First-principles data

| crystal | space group | system | experiment | functional | result |
|---|---|---|---|---|---|
| alpha-quartz-type GaAsO4 | P3121 | -1.6% uniaxial strain along [11-20] | - | SevenNet-0 (machine-learned potential) | elastic strain energy 0.503 meV per atom; σ (uniaxial, tension positive) -0.693 GPa |
| NiAs-type NiTe | No. 194 | (0001) in-plane biaxial strain of -0.5% | unstrained NiTe (P63/mmc): volume = 18.15 Å³/atom (diffraction) | PBEsol | atomic volume 18 Å³/atom |